MnGaSe3 (C2/m) was studied in r2SCAN+rVV10, where its volume per atom equals 24.0 Å^3/atom. orthorhombic MgAl (Cmcm) was studied in r²SCAN, where its volume per atom equals 19.3 Å^3/atom. triclinic Y4FeSn (P-1) was studied in r²SCAN, where its volume per atom equals 27.5 Å^3/atom. Within r2SCAN+rVV10, orthorhombic TaNi2Sb2 (Pnma) is found to have a volume per atom of 19.1 Å^3/atom. Within r²SCAN, hexagonal ScNi6Si6 (P6/mmm) is found to have a volume per atom of 12.0 Å^3/atom. orthorhombic Mg3Zn9Ga2 (Immm) was studied in r²SCAN, where its volume per atom equals 16.3 Å^3/atom. Within r2SCAN+rVV10, AgSnGeTe3 (P21/m) is found to have a volume per atom of 28.0 Å^3/atom. monoclinic Ni2FeGe (P21/m) was studied in r²SCAN, where its volume per atom equals 11.5 Å^3/atom. orthorhombic V2Ni3Pt (Pmm2) was studied in r²SCAN, where its volume per atom equals 12.0 Å^3/atom. orthorhombic Sr2PtRhN2 (Pmmm) was studied in r²SCAN, where its volume per atom equals 18.6 Å^3/atom. Within r²SCAN, rhombohedral Hf2In2C (R-3m) is found to have a volume per atom of 19.4 Å^3/atom. K4Ce3HfS8 (R-3m) was studied in r2SCAN+rVV10, where its volume per atom equals 26.3 Å^3/atom. Within r²SCAN, orthorhombic Zr3NiPt2ZnAl2 (Amm2) is found to have a volume per atom of 17.0 Å^3/atom. Within r²SCAN, orthorhombic Cs2RbSiF7 (Cmmm) is found to have a volume per atom of 18.2 Å^3/atom. rhombohedral MnTi3S6 (R-3) was studied in r²SCAN, where its volume per atom equals 18.3 Å^3/atom. Within r²SCAN, tetragonal Hf3Rh2Pd (P4/mmm) is found to have a volume per atom of 17.5 Å^3/atom. triclinic Zr3CrMn8 (P1) was studied in r²SCAN, where its volume per atom equals 16.2 Å^3/atom. Within r2SCAN+U+rVV10, orthorhombic Fr3FeBr5 (Ibam) is found to have a volume per atom of 39.8 Å^3/atom. Ti4PS5 (C2/m) was studied in r²SCAN, where its volume per atom equals 17.9 Å^3/atom. monoclinic Y6C2Te3S (C2/m) was studied in r²SCAN, where its volume per atom equals 23.3 Å^3/atom. Within r²SCAN, hexagonal Zr5GeBi3 (P63/mcm) is found to have a volume per atom of 22.4 Å^3/atom. Within r²SCAN, orthorhombic Na2NiSe2 (Cmc21) is found to have a volume per atom of 21.2 Å^3/atom. Within r²SCAN, TaNiRhIr (Pmmm) is found to have a volume per atom of 13.9 Å^3/atom. Within r²SCAN, tetragonal Ho2Ti3Si4 (P41212) is found to have a volume per atom of 17.7 Å^3/atom. In experiments on it, the volume is 17.26 Å³/atom (diffraction). orthorhombic K2Pu2F7 (Cmmm) was studied in r²SCAN, where its volume per atom equals 18.8 Å^3/atom. Within r2SCAN+rVV10, monoclinic RbCu2ICl2 (P21/m) is found to have a volume per atom of 25.7 Å^3/atom. Within r2SCAN+rVV10, tetragonal Ba5Sb3H (I4/mcm) is found to have a volume per atom of 37.7 Å^3/atom. Within r²SCAN, Zr2CoAl3 (P63/mmc) is found to have a volume per atom of 16.6 Å^3/atom. Within r2SCAN+rVV10, trigonal RbLiIrCl6 (P312) is found to have a volume per atom of 27.5 Å^3/atom. Within r²SCAN, hexagonal YbHgPb (P63/mmc) is found to have a volume per atom of 26.9 Å^3/atom. Within r²SCAN, hexagonal Cu2ZrAl (P63/mmc) is found to have a volume per atom of 15.3 Å^3/atom. monoclinic Sr5YTe6 (C2/m) was studied in r2SCAN+rVV10, where its volume per atom equals 35.2 Å^3/atom.